triclinic Zn3V2O8 in P-1 by evGW0@r2SCAN -> calculated band gap 5.5 eV [experiment: Zn3V2O8 (Cmce): band gap = 2.96 eV (powder, UV-vis absorption edge with integrating sphere)]
ZrTa2C in C2/m by hybrid DFT (HSE06) -> volume 16 Å³/atom
orthorhombic ordered Cd0.2Zn0.8S0.8Se0.2 in Imm2 by PET-OMat-S (machine-learned potential) -> shear modulus (Hill average) 28.27 GPa, Young's modulus (Hill average) 73.70 GPa, Poisson's ratio (Hill average) 0.303, longitudinal speed of sound in a polycrystal 4.776 km/s, transverse speed of sound in a polycrystal 2.537 km/s, elastic Debye temperature 301.4 K
tetragonal Rh3Si in I4/mcm by DFT (PBEsol) -> density 10.63 g/cm³, mean distance to the nearest neighbour 2.445 Å, lattice constant a 5.144 Å, lattice constant c 7.953 Å, mean distance from the Rh site to its first shell of neighbours 2.696 Å
cubic PdMn7 in Fm-3m, (001) in-plane biaxial strain of -3% by hybrid DFT (HSE06) -> calculated band gap 0.0 eV
MgCd2S3 in I-4m2, +0.5% uniaxial strain along [001] by DFT (r2SCAN) -> lowest optical phonon at the zone centre (negative if imaginary) 51.97 cm⁻¹, mean lattice thermal conductivity at 300 K 9.846 W/(m K), lattice thermal conductivity across the c axis at 300 K 10.86 W/(m K), mean lattice thermal conductivity at 300 K with a single isotope of each element 10.15 W/(m K)
trigonal MgBeZn2O4 in P3m1 by DFT (PBEsol) (remark: without LO-TO splitting) -> highest zone-center phonon 910 cm-1
Hf3SnO8 in P2 by r2SCAN+D3(BJ)-ATM -> mean electronic relative permittivity 4.316, long-wavelength refractive index (mean over directions) 2.078